Calculated properties

| Compound | Space group | System | lab value | Functional | Remark | Computed electronic band gap [eV] |
|---|---|---|---|---|---|---|
| Sn3S2Se | C2/m | -2% uniaxial strain along [001] | - | rev-vdW-DF2 | doubtful: the gap is so narrow that the bands may be crossed or inverted | 0.14 |
| ordered Si0.5Ge0.5 | P3m1 | - | Si0.5Ge0.5 (alloy, amorphous): optical gap = 1.43 eV (film, hydrogenated a-Si,Ge:H, about 50 at.% Ge, magnetron sputtered, Tauc plot) | GW (G0W0 from PBE) | - | 0.85 |
| RuB4 | Pnnm | at 8 GPa | - | revPBE | - | 0.00 |
| 1T-SnSe2 | - | - | band gap = 1.21 eV (300 K, piezoreflectance) | HSE06 hybrid DFT | - | 0.96 |
| NbCoAl2 | P4/mmm | spins alternating (110) planes | - | DFT (PBEsol) | - | 0.00 |
| CaSrTi2O6 | Amm2 | - | - | DFT (PBE) | - | 2.10 |
| rhombohedral perovskite LaAlO3 | - | - | band gap = 5.6 eV (perovskite) | HSE06@PBE | - | 5.85 |
| Ba3Ti2SnO9 | Cmm2 | +1.2% uniaxial strain along [010] | - | DFT (PBE) | - | 2.44 |